Computed values

With DFT-LDA, we obtain for MgTe (space group P42/mnm) a calculated lowest direct band-gap energy E_dir of 2.414 eV. Experimentally, MgTe (F-43m) has a band gap of 3.6 eV. Calculations on MgHg3S2Te2 (space group Pm) with HSE yield a calculated lowest direct band-gap energy E_dir of 0.421 eV. With rMS-RPBEl, we obtain for F6 Sc1 Tl1 (space group R-3, #148) a calculated lowest direct band-gap energy E_dir of 4.570 eV. Calculations on Bi1 Br1 S1 (space group P2_1/m, #11) with HSE06+D3 yield a calculated lowest direct band-gap energy E_dir of 2.688 eV. When Bi1 Br1 S1 (Pnma) is measured, the smallest direct gap is 2.03 eV (film, photothermal deflection spectroscopy). With DD-RSH-CAM, we obtain for Ag1 Al3 As2 Te2 (space group P-4m2, #115) (-0.8% biaxial strain in the (100) plane) a calculated lowest direct band-gap energy E_dir of 1.763 eV. Calculations on Al3 As2 Ga2 Sb3 (space group Imm2, #44) with HSE yield a calculated lowest direct band-gap energy E_dir of 1.354 eV and an orientationally averaged effective hole mass (harmonic average) of 0.264 m_e. With HSE, we obtain for Al4NPAs2 (space group P-42m) a calculated lowest direct band-gap energy E_dir of 0.690 eV, a polycrystalline shear modulus in the Voigt-Reuss-Hill approximation of 56.87 GPa, a Hill Young's modulus E_H of 143.4 GPa, an elastic tensor component C11 of 153.8 GPa, an elastic tensor component C12 of 72.89 GPa and an elastic tensor component C13 of 73.18 GPa. Calculations on B1 Ga4 N6 Y1 (space group P3m1, #156) with HSE yield a calculated lowest direct band-gap energy E_dir of 2.790 eV.